Calculated properties

crystal & space group & system & theory & remark & result & expt. \\
\hline
stannic oxide & P63/mmc & - & r2SCAN & - & calculated smallest direct gap 2.399 eV & SnO2 (P42/mnm): band gap = 3.6 eV (300 K, optical) \\
Rb2TaNbO6 (rubidium tantalum niobium oxide) & Imm2 & +2.25% shear strain between [010] and [100] & r2SCAN & - & calculated band gap 2.70 eV & - \\
RuCoNi2 & Imm2 & -0.75% uniaxial strain along [001] & PBEsol & - & longest distance from Co to its first shell of neighbours 2.532 Å; mean transverse strain 0.207 % & - \\
Ag-Cu-Bi compound Ag8CuBi3 & P3m1 & - & optB88-vdW & - & energy of formation 0.20 eV/atom & - \\
Ti3Pt2NiSi3 (titanium platinum nickel silicide) & P3m1 & -1% uniaxial strain along [11-20] & r2SCAN & doubtful & mean electron mass 1.95 m_e & - \\
Mg3Hg4Se2Te5 & R3m & +0.8% uniaxial strain along [0001] & HSE06 & - & mean transverse strain -0.210 % & - \\
WV2C (tungsten vanadium carbide) & Cmcm & - & BLYP & - & density of states within about 0.2 eV of the Fermi level 0.497 states/eV per atom & - \\
ordered BaTe0.75S0.25 & Pm-3m & - & PBEsol & - & energy of formation -1.81 eV/atom & - \\